Computed values

Task: estimate the DFT-PBE result for Hf2Zr3C2N3 (Immm, no. 71) (remark: doubtful: it includes the strain energy of another functional's geometry).
Answer: E_form -1.61 eV per atom

Task: estimate the MACE-MPA-0 (machine-learned potential) result for the (0001) surface plane of ilmenite cadmium metastannate (thickness t = 5.0 Å).
Answer: surface energy 0.60 J/m2

Q: What does HSE06@PBE give for a neutral selenium vacancy defect (Vac_Se) in a sheet of WSeTe (supercell size: 36 atoms)?
A: The calculated widest DOS gap near the Fermi level EF is 1.651 eV and the calculated HOMO-LUMO gap is 1.651 eV.

Task: estimate the DFT-PBE result for sodium iron trifluoride (Cmcm, no. 63).
Answer: highest spin moment of any atom 3.410 Bohr magnetons
Measurements on NaFeF3 (Pnma) find an ordered moment of 4.246 μB (for Fe, 2 K, neutron powder diffraction).

Q: What does PBE+D3 give for Bi2Sb2TeS5 (Cm)?
A: The conduction-band effective mass is 0.52 m_e.

Q: What does DFT-PBEsol give for a neutral cadmium vacancy defect (Vac_Cd) (next to 4 S) in Zn2Cd3S4Te (I-4m2, no. 119) (supercell size: 30 atoms) (remark: doubtful)?
A: The total spin magnetic moment of the cell is 0.370 Bohr magnetons and the highest spin moment of any atom is 0.045 Bohr magnetons.

Q: What does DFT (LDA) give for the (11-20) surface plane of aluminum monoxycarbide (P-6m2, no. 187) (thickness t = 6.9 Å)?
A: The calculated VBM–CBM gap is 2.33 eV.

Task: estimate the MEAM (force field) result for FeCoNi (I4mm, no. 107).
Answer: incompressibility 193 GPa
In experiments on FeCoNi (alloy, Fm-3m), the bulk modulus is 177 GPa (from single-crystal sound velocities).

Task: estimate the PBE+D3(BJ) result for a neutral interstitial hydrogen atom (H_i) in carbon (Fd-3m, no. 227) (relative to the pure elements, supercell of 32 atoms) (remark: doubtful: it includes the strain energy of another functional's geometry).
Answer: formation energy E_f 4.87 eV

Task: estimate the DFT-PBEsol result for the (110) surface of zinc-blende FeN (F-43m) (22.1 Å film) (remark: doubtful).
Answer: work function φ 5.07 eV

Task: estimate the revPBE result for Hf2ZrSi3O12 (P1).
Answer: mh* (harmonic average over directions) 2.442 m_e

Task: estimate the DFT-PBEsol result for germanium at the silicon position (Ge_Si) in α-cristobalite silica (1 out of 8).
Answer: unit cell dimension a 5.008 Å and lattice parameter c 6.968 Å

Task: estimate the DFT-r2SCAN result for the (101) surface plane of KNi2Se2 (I4/mmm, no. 139) (thickness t = 7.4 Å).
Answer: average nearest-neighbor distance 2.484 Å, z_max − z_min of the slab's atomic positions 6.253 Å and minimum atomic pair distance r_min 2.240 Å

Task: estimate the DFT (LDA) result for the (110) surface of MgV2O6 (C2/m) (13.0 Å film) (remark: doubtful: it includes the strain energy of another functional's geometry).
Answer: surface energy 0.87 J/m2

Q: What does DFT-PBEsol give for the (001) surface plane of alpha-zirconium monosilicide (thickness t = 7.9 Å)?
A: The surface energy is 2.53 J/m2.

Task: estimate the DFT (LDA) result for the (110) surface plane of Sc3In2N5 (I4/mmm, no. 139) (thickness t = 4.5 Å) (remark: doubtful: it includes the strain energy of another functional's geometry).
Answer: surface energy 1.24 J/m2